Computed values

| compound | symmetry | theory | bulk elastic modulus [GPa] | experiment |
|---|---|---|---|---|
| CsCl-type CaPd | Pm-3m | DFT (PBEsol) | 63 | - |
| HgZn2Te3 | I-4m2, tetragonal | Stillinger-Weber (force field) | 48 | - |
| rock-salt CdO | - | DFT (LDA) | 163 | bulk modulus = 147 GPa (powder, high-pressure X-ray diffraction) |
| fcc La | Fm-3m, cubic | AM05 | 28 | bulk modulus = 24.8 GPa (fcc) |